Computed values

| compound | space group | system | method | remark | result | expt. |
|---|---|---|---|---|---|---|
| 2H-copper indium oxide | P6₃/mmc, hexagonal | - | PBEsol | doubtful | harmonic average of the effective mass of holes over crystal directions 2.610 m_0 | - |
| orthorhombic ordered In₀.₂Ga₀.₂Al₀.₆Sb | Imm2, orthorhombic | - | PET-MAD-S 1.6 (machine-learned potential) | - | VRH shear modulus G 25.04 GPa; VRH Young's modulus 64.10 GPa | - |
| trigonal S1 Se1 V1 | P3m1, trigonal | - | vdW-DF-cx | - | density of states N(E) averaged over approximately EF ± 0.4 eV 0.534 states/eV per atom; spin polarization near EF -13.99 %; largest local magnetic moment (spin contribution) 0.793 μ_B | - |
| Ga2PAs | Pm | Pm order with 56% unlike pairs | r²SCAN+D3(BJ) | - | calculated band gap 1.7 eV | Ga2PAs (alloy, F-43m): band gap = 2.0 eV (300 K) |
| HfZr3N4 | C2/m | +2.4% uniaxial strain along [010] | SevenNet-0 (machine-learned potential) | - | V/N 12 A^3/atom | - |
| TiNbO4 | I-4m2 | +1.6% biaxial strain in the (001) plane | PBE | - | net magnetization 0.1 μB/atom | - |
| B2NP | R3m | - | HSEsol | - | calculated band gap 0.9 eV | - |
| orthorhombic O6 Pb1 Sr1 Ti1 Zr1 | Pmm2, orthorhombic | - | HSE06 | - | calculated band gap 3.7 eV | - |
| c-boron monoarsenide | - | -0.8% biaxial strain in the (001) plane | RPBE | - | strain energy Es 1.694 meV/atom; average in-plane normal stress (+ tensile, − compressive) -2.347 GPa | - |
| tetragonal HfNi₂Si₂ (hafnium nickel silicide) | I4/mmm, tetragonal | - | r2SCAN | - | density of states N(E) averaged over approximately EF ± 0.2 eV 0.490 states/eV per atom | - |
| trigonal Na₁₄Mn₂O₉ (sodium manganese oxide) | P3̄, trigonal | - | r2SCAN | - | net magnetization 0.4 μB/atom | - |
| tetragonal TiWO₅ (titanium tungsten oxide) | I4mm, tetragonal | at 1.5 GPa | vdW-DF-cx | - | calculated band gap 0.7 eV | - |
| orthorhombic ordered Zr₀.₅Ti₁.₅VN₃ | Pmm2, orthorhombic | +0.8% biaxial strain in the (001) plane | GFN1-xTB (tight binding) | - | V/N 9 A^3/atom | - |
| orthorhombic Pt-Ni-Cu-Al compound PtNiCu₂Al₄ | Pmmm, orthorhombic | -2% biaxial strain in the (001) plane | r²SCAN+rVV10 | - | density of states N(E) averaged over approximately EF ± 0.2 eV 0.240 states/eV per atom | - |
| 8H-ZnS | P63mc | +0.5% biaxial strain in the (10-10) plane | Stillinger-Weber (force field) | - | strain energy Es 0.282 meV/atom; average in-plane normal stress (+ tensile, − compressive) 0.454 GPa | - |
| hexagonal LuGaO₃ (lutetium gallium oxide) | P6₃/mmc, hexagonal | +1.5% shear strain between [0001] and [11-20] | PBE | - | mean NN distance 2.010 Å; min. O–1NN distance 1.931 Å; d_max from O to its first coordination shell 2.010 Å | - |